DFT results

hexagonal Ta2CrN3 (space group No. 189), at 9 GPa; PBEsol; volume per atom: 10 Å3/atom
orthorhombic Li2Sr2CTe (space group No. 31), [100] axis strained uniaxially by -1.6%; PBEsol; hole effective mass (harmonic mean over directions): 0.797 m_e; strain energy: 1.324 meV atom⁻¹; tension-positive uniaxial stress: -1.139 GPa
orthorhombic In2GaAl4P7 (space group No. 44); PBE; volume per atom: 22 Å3/atom
rock-salt CsCl (space group Fm-3m), at 4 GPa; r2SCAN (remark: without LO-TO splitting); top zone-centre optical mode: 149 1/cm; vs expt.: CsCl (Pm-3m): highest zone-centre phonon 101 cm⁻¹ (film, far-infrared transmission)